First-principles data

Al₂BIn₃P₃Sb₃ (P31m, no. 157) by PET-OMat-S (machine-learned potential) -> volume 26.1 Å³ per atom
ordered W₀.₂Mo₀.₈ (I4/m, no. 87) by LDA -> volume 15.1 Å³ per atom
Al₃N₅ScY (Cm, no. 8) by SevenNet-0 (machine-learned potential) -> volume 10.8 Å³ per atom
fcc aluminum by r²SCAN -> volume 15.9 Å³ per atom [measured: volume 16.41 Å³/atom (diffraction)]
Al₄Ti (C2/m, no. 12) by PBE -> volume 16.7 Å³ per atom
As₃Bi₂I₃Sc₂ (C2/m, no. 12) by PBE+D3(BJ) -> volume 29.0 Å³ per atom
ordered Na₀.₅Li₀.₅BaPdH₃ (P-3m1, no. 164) by WC -> volume 14.9 Å³ per atom
S₂Se₂SnTa (Pm, no. 6) by PBE+D3(BJ) -> volume 23.0 Å³ per atom
theta-aluminium oxide by PET-OMAD-S (machine-learned potential) -> volume 9.4 Å³ per atom [measured: volume 9.37 Å³/atom (diffraction)]
fcc iron (Fm-3m, no. 225) by PBE -> volume 10.5 Å³ per atom [measured: volume 11.89 Å³/atom (diffraction)]
CrMn₃O₈ (R-3m, no. 166) by PBE+D3(BJ) -> volume 10.9 Å³ per atom
ScIn2AlN4 (P2/m) by PBE -> volume 11.5 Å³ per atom
AgAl₂Cu (P-6m2, no. 187) by PBEsol -> volume 14.7 Å³ per atom
HfO₄Sn (Cmmm, no. 65) by PBEsol -> volume 12.3 Å³ per atom
ordered CdTe₀.₅Se₀.₅ (Cm, no. 8) by r²SCAN -> volume 32.0 Å³ per atom
HgMnO₃ (Pm-3m, no. 221) by SevenNet-0 (machine-learned potential) -> volume 11.3 Å³ per atom
AuNa₂Pb₂Pd (F222, no. 22) by PET-OMat-S (machine-learned potential) -> volume 24.2 Å³ per atom
O₈TaTiV₂ (Pm, no. 6) by MACE-MPA-0 (machine-learned potential) -> volume 11.1 Å³ per atom
HfS₄Sn (Pc, no. 7) by PBEsol -> volume 19.9 Å³ per atom
Ge₄PbSi₃ (P-43m, no. 215) by AM05 -> volume 23.9 Å³ per atom
calcium tin oxide (I4/mcm, no. 140) by SevenNet-l3i5+D3(BJ) (machine-learned potential) -> volume 12.8 Å³ per atom [measured: CaSnO3 (Pm-3m): volume 10.97 Å³/atom (diffraction)]
LiCuHBr (R3m) by PET-OMat-S (machine-learned potential) -> volume 16.9 Å³ per atom
ordered Cd₀.₅Zn₀.₅GeO₃ (R3, no. 146) by PBE -> volume 11.3 Å³ per atom
PbSnSTe (Cm) by r2SCAN+rVV10 -> volume 29.2 Å³ per atom
zinc-blende gallium(III) phosphide (F-43m, no. 216) by GFN1-xTB (tight binding) -> volume 22.5 Å³ per atom [measured: volume 20.24 Å³/atom (diffraction)]
ordered Al₀.₂₅Ga₀.₇₅P (P-43m, no. 215) by LDA -> volume 19.8 Å³ per atom
CGa₂O (P3m1, no. 156) by PBEsol -> volume 12.3 Å³ per atom
ordered In₀.₅Al₀.₅Sb (P-4m2, no. 115) by PET-MAD-S 1.6+D3(BJ) (machine-learned potential) -> volume 31.6 Å³ per atom
Ge₂PdPt₃Si₂ (Pm, no. 6) by PBEsol -> volume 15.5 Å³ per atom
AuPd₂ (Cmcm, no. 63) by MACE-MPA-0 (machine-learned potential) -> volume 16.4 Å³ per atom
ordered TiSi₀.₅Ge₀.₅ (C2/m, no. 12) by PBEsol -> volume 14.9 Å³ per atom
Ni2TlSe2 (I4/mmm) by MACE-MPA-0 (machine-learned potential) -> volume 20.2 Å³ per atom [measured: volume 20.28 Å³/atom (diffraction)]